DFT results

Calculations on scandium aluminate (P21/m) with PBEsol (remark: without LO-TO splitting) yield a highest-frequency Γ mode without LO–TO splitting of 793 1/cm. With PBEsol, we obtain for V6PdSi (Pm-3) (remark: without LO-TO splitting) a highest-frequency Γ mode without LO–TO splitting of 332 1/cm. With r2SCAN, we obtain for beta-tellurium trioxide (-0.8% biaxial strain in the (10-10) plane) a static dielectric constant ε0 of 12.5. With PET-OMat-S+D3(BJ) (machine-learned potential), we obtain for AgBS2 (I-42d) (-3% biaxial strain in the (001) plane) an elastic strain energy of 11.30 meV/atom and a half-trace of the in-plane stress tensor (compression negative) of -4.045 GPa. With r²SCAN+SOC, we obtain for Y3ZnAl3Si2 (P-62m) a D(E) averaged from about 0.2 eV below to about 0.2 eV above EF of 0.357 states/eV per atom. Calculations on HfZrMoRh (P4mm) with PBEsol yield an elastic modulus C13 of 122.3 GPa, an elastic modulus C33 of 292.2 GPa, an elastic modulus C44 of 63.21 GPa, an unscreened plasma energy averaged over polarisation directions of 4.594 eV, an unscreened plasma energy in the basal plane of 4.752 eV and an ωp ∥ c of 4.261 eV. Calculations on Ti4WMo3C4 (R3m) with PBEsol (remark: without LO-TO splitting) yield a highest-frequency Γ mode without LO–TO splitting of 726 1/cm. With r2SCAN, we obtain for Sc3CuO6 (P-1) (+3% biaxial strain in the (010) plane, other dimensions held) (remark: doubtful) a static dielectric constant ε0 of 21.9. Calculations on LaY2NC2 (P-3m1) (-1% biaxial strain in the (0001) plane) with r2SCAN yield a D(E) averaged from about 0.2 eV below to about 0.2 eV above EF of 1.050 states/eV per atom, an elastic strain energy of 2.562 meV/atom and a half-trace of the in-plane stress tensor (compression negative) of -2.472 GPa. With HSE06, we obtain for Hf4SnPbAs6 (I-42m) (+0.8% biaxial strain in the (100) plane) an elastic strain energy of 2.179 meV/atom and a half-trace of the in-plane stress tensor (compression negative) of 2.004 GPa. With PBEsol, we obtain for Zn2NiCu (P4/mmm) a heat of formation of -0.18 eV atom⁻¹. Calculations on calcium pyrovanadate (P-1) (+1.5% uniaxial strain along [010]) with r2SCAN yield a calculated smallest direct gap of 3.251 eV. In the lab, unstrained Ca2V2O7 (P-1) shows a band gap of 2.67 eV (powder, UV-visible absorption edge). With PBEsol, we obtain for Sr2CaRuSe6 (I4/m) a lowest optical phonon frequency at Γ (imaginary shown as negative) of -112.0 1/cm. With r2SCAN, we obtain for Cd4HgSSeTe3 (Cm) a calculated density of 5.984 g/cc, an average nearest-neighbor distance ⟨dNN⟩ of 2.689 Å, a lattice parameter along the a axis of 23.34 Å, a cell length b of 4.484 Å, a unit cell dimension c of 6.300 Å and a β (conventional cell) of 105.6 deg. With PET-OMAD-S (machine-learned potential), we obtain for niobium phosphide (I41md) a volume of 15.6 A^3/atom. Calculations on BSe (P-3m1) with PET-MAD-S 1.6+D3(BJ) (machine-learned potential) yield a volume of 15.7 A^3/atom. With r2SCAN, we obtain for ZnPt2In (Pmm2) a heat of formation of -0.50 eV atom⁻¹. Calculations on ordered BeSe0.5Te0.5 (I-42d) (+0.75% biaxial strain in the (100) plane) with r2SCAN yield a volume of 20.0 A^3/atom. With PET-OMat-S (machine-learned potential), we obtain for niobium mononitride (P-62m) a volume of 11.8 A^3/atom. In experiments on NbN (Fm-3m), the volume is 10.52 Å³/atom (diffraction). Calculations on Ti2N2O (Cmc21) with GAM (remark: without LO-TO splitting) yield a highest-frequency Γ mode without LO–TO splitting of 831 1/cm. With HSEsol, we obtain for Sn5GeSi4C2 (Cm) (+2% biaxial strain in the (001) plane) a volume of 21.8 A^3/atom. Calculations on Sc2PBi (P63/mmc) (+0.5% biaxial strain in the (11-20) plane) with r2SCAN yield a lowest optical phonon frequency at Γ (imaginary shown as negative) of 57.61 1/cm. Calculations on As2Sb2S3 (R-3m) with LDA yield a lowest optical phonon frequency at Γ (imaginary shown as negative) of 34.90 1/cm. With r2SCAN, we obtain for Sr2Al7GaS14 (P1) a volume of 24.4 A^3/atom. With r2SCAN, we obtain for NbPd2 (Cmcm) (on the lattice of NbNi2) an average nearest-neighbor distance ⟨dNN⟩ of 2.553 Å and an average nearest-neighbor distance at the 12-coordinate Pd site of 2.636 Å. With PBEsol, we obtain for niobium arsenide (I41md) a volume of 17.1 A^3/atom. Experimentally, it has a volume of 17.39 Å³/atom (diffraction). Calculations on scandium tantalate (I41md) with evGW0@r²SCAN yield a calculated bandgap energy of 5.21 eV. Calculations on TaRuCo (P63/mmc) (at 9 GPa) with PBEsol (remark: without LO-TO splitting) yield a highest-frequency Γ mode without LO–TO splitting of 286 1/cm. Calculations on Sr2CuGa (R3m) with r2SCAN (remark: doubtful) yield an average Fermi velocity of 3.045 10⁵ m/s. With HSE06, we obtain for SrGa2B2O7 (R32) a volume of 14.7 A^3/atom. Experiment gives SrGa2B2O7 (Cmcm) a volume of 11.67 Å³/atom (diffraction). With HSE03, we obtain for Mg4CuGa (I422) (remark: without LO-TO splitting) a highest-frequency Γ mode without LO–TO splitting of 264 1/cm. With PET-OMAD-S+D3(BJ) (machine-learned potential), we obtain for Hf2ZrS6 (P-31m) a mixing enthalpy with respect to P-3m1 HfS2 and P-3m1 ZrS2 of 0.428 meV/atom.